Computed values

- 2H-Si0.5Ge0.5, applied [11-20]–[0001] shear of +2.4%: PET-OMat-S (machine-learned potential) (remark: without LO-TO splitting) highest-frequency Γ mode without LO–TO splitting 398 cm-1; vs measured: Si0.5Ge0.5 (diamond-type random alloy, Fd-3m): highest zone-centre phonon = 490 cm⁻¹ (film, 300 K, Raman scattering)
- Al1 Mn1 Sn1 (Pnma), +1.6% biaxial strain parallel to (001), zero out-of-plane strain: HSE06 (remark: without LO-TO splitting) highest-frequency Γ mode without LO–TO splitting 382 cm-1
- Ba1 Ga2 Pd3 (P6/mmm): PBEsol (remark: without LO-TO splitting) highest-frequency Γ mode without LO–TO splitting 224 cm-1
- As2 Ca1 Mg3 N6 (P1): r2SCAN (remark: without LO-TO splitting) highest-frequency Γ mode without LO–TO splitting 867 cm-1
- Ag1 S2 Sc1 (P-3m1): PET-OMAD-S (machine-learned potential) (remark: without LO-TO splitting) highest-frequency Γ mode without LO–TO splitting 320 cm-1
- Ga3 Mg1 Sr1 (I-4m2), at the lattice parameters of SrMgAl3: PBEsol (remark: without LO-TO splitting) highest-frequency Γ mode without LO–TO splitting 225 cm-1
- ordered Mg0.25Zn0.75Se (Pm), at the lattice parameters of MgZn3S4: PBEsol (remark: without LO-TO splitting) highest-frequency Γ mode without LO–TO splitting 374 cm-1
- S1 Te5 Ti3 (P3m1): r²SCAN+rVV10 (remark: without LO-TO splitting) highest-frequency Γ mode without LO–TO splitting 320 cm-1
- As2S3 (Pnma): rVV10 (remark: without LO-TO splitting) highest-frequency Γ mode without LO–TO splitting 365 cm-1
- Ga1 Ir7 (Fm-3m): PET-OMat-S (machine-learned potential) (remark: without LO-TO splitting) highest-frequency Γ mode without LO–TO splitting 208 cm-1
- SrAg2SnSi (I4mm): r2SCAN (remark: without LO-TO splitting) highest-frequency Γ mode without LO–TO splitting 285 cm-1
- Cd1 S2 Te1 Zn2 (P3m1): r2SCAN (remark: without LO-TO splitting) highest-frequency Γ mode without LO–TO splitting 319 cm-1
- Al3 Cu3 Nb1 Ta1 (P4mm), (001) biaxial strain, ε = -3%: PET-OMAD-S (machine-learned potential) (remark: without LO-TO splitting) highest-frequency Γ mode without LO–TO splitting 383 cm-1
- Fr2NbOF5 (I4mm), -3% uniaxial strain along [100]: r2SCAN (remark: without LO-TO splitting) highest-frequency Γ mode without LO–TO splitting 888 cm-1
- Cu2 Ga1 Ir1 (P4/mmm): HSE06 (remark: doubtful: differences from other cells or methods may come from unequal k-meshes, smearings or other settings; without LO-TO splitting) highest-frequency Γ mode without LO–TO splitting 231 cm-1
- Al1 B6 N4 P3 (R3m), (0001) biaxial strain, ε = +3%: r2SCAN (remark: without LO-TO splitting) highest-frequency Γ mode without LO–TO splitting 1160 cm-1